Compound  Space group  Case  expt.  Functional  Remark  Result
Pb3Se4Sn  R-3m, rhombohedral  -  -  GFN1-xTB (tight binding)  -  lowest q = 0 optical phonon frequency ν_opt (minus sign if imaginary) 28.53 cm⁻¹
K4Se3S  P3m1  -  -  HSE06  -  volume per atom 34 Å^3/atom
BaLa2O6Ti  C2/m, monoclinic  -  -  PBEsol  without LO-TO splitting  maximum zone-center phonon frequency (no LO-TO splitting) 652 cm⁻¹
ordered Hg0.25Zn0.75Se0.75Te0.25  R3m, rhombohedral  -  -  r²SCAN  -  lowest q = 0 optical phonon frequency ν_opt (minus sign if imaginary) 23.63 cm⁻¹
HRbS  Cmcm, orthorhombic  -  -  MS-PBEl  -  volume per atom 29 Å^3/atom
HKO2Si  Cmcm, orthorhombic  -  -  B3PW91  -  calculated smallest valence-to-conduction band gap at the same k-point 6.440 eV
Mg2O3Zn  Cc, monoclinic  (001) in-plane biaxial strain of +1.2%  -  r²SCAN  -  volume per atom 12 Å^3/atom
ordered Pd3AuZn1.5Cd0.5  I4mm, tetragonal  -  -  HSE06  -  volume per atom 15 Å^3/atom
BaLaZn2Si2  P-3m1  -  -  PBEsol  -  volume per atom 24 Å^3/atom
Mg2TaTi  P4/mmm, tetragonal  -  -  MACE-MPA-0 (machine-learned potential)  -  volume per atom 19 Å^3/atom
CNNb2Zr2  P2/m, monoclinic  at the lattice parameters of Zr2Mo2CN  -  PBEsol  -  average DOS within approximately ±0.2 eV of the Fermi level 0.604 states/eV per atom; direction-averaged Drude plasma frequency 3.540 eV; direction-averaged ρλ 14.30 10⁻¹⁶ Ω m²
ordered Mg0.8Zn0.2O  Immm, orthorhombic  external pressure of 4 GPa  -  TM  -  volume per atom 9 Å^3/atom
Co3Mo  I4/mmm, tetragonal  -  Co3Mo (P63/mmc): formation enthalpy -21.2 kJ/mol (298 K, solid-electrolyte emf data)  SevenNet-0 (machine-learned potential)  -  E_form -0.1 eV atom⁻¹
Co2CuTa  P4/mmm, tetragonal  -  -  SG4  -  (ρλ)_ab 33.04 10⁻¹⁶ Ω m²; ρλ along the c-axis 38.72 10⁻¹⁶ Ω m²
Al2Mg6N  Fm-3m, cubic  -  -  LDA  -  average DOS within approximately ±0.2 eV of the Fermi level 0.432 states/eV per atom
L12 Fe3Ga  -  (001) in-plane biaxial strain of -1%  -  PET-OMat-S (machine-learned potential)  -  lowest q = 0 optical phonon frequency ν_opt (minus sign if imaginary) 179.4 cm⁻¹
ScAl5N6  P3m1  +1.5% biaxial strain in the (0001) plane  -  optB88-vdW  -  calculated E_g 3.0 eV
ordered Cd0.5Mg0.5S0.5Te0.5  Pmm2, orthorhombic  (100) biaxial strain, ε_∥ = -2.25%, ε_⊥ = 0  -  LDA  -  E(ε) − E(0) 10.32 meV atom⁻¹; mean in-plane stress (negative in compression) -2.744 GPa
LiAuTe2  P3m1  -  -  OFR2  -  E_form -0.2 eV atom⁻¹
AlMn2  Fmmm, orthorhombic  -  -  HSE06  doubtful: a missing or small moment may come from starting with too little spin, or none  volume per atom 11 Å^3/atom
Fe2Ni2Tl  R-3m  -  -  optB86b-vdW  -  E_form 0.3 eV atom⁻¹
Br2CoF2K2  C2/m, monoclinic  (001) in-plane biaxial strain of +2%  -  optB88-vdW  -  magnetization M 0.4 μB/atom
CaGaIrLa  Amm2, orthorhombic  -  -  r²SCAN  -  EPC constant λ 0.461; electron mean free path λ (300 K) 3.851 nm
Ba3O4Pd  I4/mmm, tetragonal  -  -  GAM  doubtful  electron band mass 0.61 m0
Fe3Pb  P63/mmc, hexagonal  -  -  MACE-MPA-0 (machine-learned potential)  -  lowest q = 0 optical phonon frequency ν_opt (minus sign if imaginary) 62.98 cm⁻¹
ordered AgGa0.5Al0.5Se2  I-42m, tetragonal  -  -  MACE-MPA-0 (machine-learned potential)  -  lowest q = 0 optical phonon frequency ν_opt (minus sign if imaginary) 43.23 cm⁻¹
SrMgZn  P4/nmm  -  -  PET-OMAD-S (machine-learned potential)  -  volume per atom 27 Å^3/atom
AgNi2W  P4/mmm, tetragonal  -  -  PBEsol  -  elastic Debye temperature θ_D 350.5 K
Bi3ScSe6  R3m, rhombohedral  -  -  mBEEF  doubtful: it includes the strain energy of another functional's geometry  E_form -0.7 eV atom⁻¹
C2In2TaV3  P3m1, trigonal  -  -  optB88-vdW  -  calculated E_g 0.0 eV
ordered Hg0.4Zn0.6S0.2Se0.8  R3m, rhombohedral  -  -  Stillinger-Weber (force field)  -  elastic constant C44 22.15 GPa; VRH Poisson's ratio 0.322; v_L (polycrystal) 3.914 km s⁻¹; polycrystalline shear wave velocity 2.004 km s⁻¹; elastic Debye temperature θ_D 230.9 K
ordered RuCuZn1.5Cd0.5  Fmmm, orthorhombic  (001) in-plane biaxial strain of +1%  -  PBEsol  -  lowest q = 0 optical phonon frequency ν_opt (minus sign if imaginary) 62.54 cm⁻¹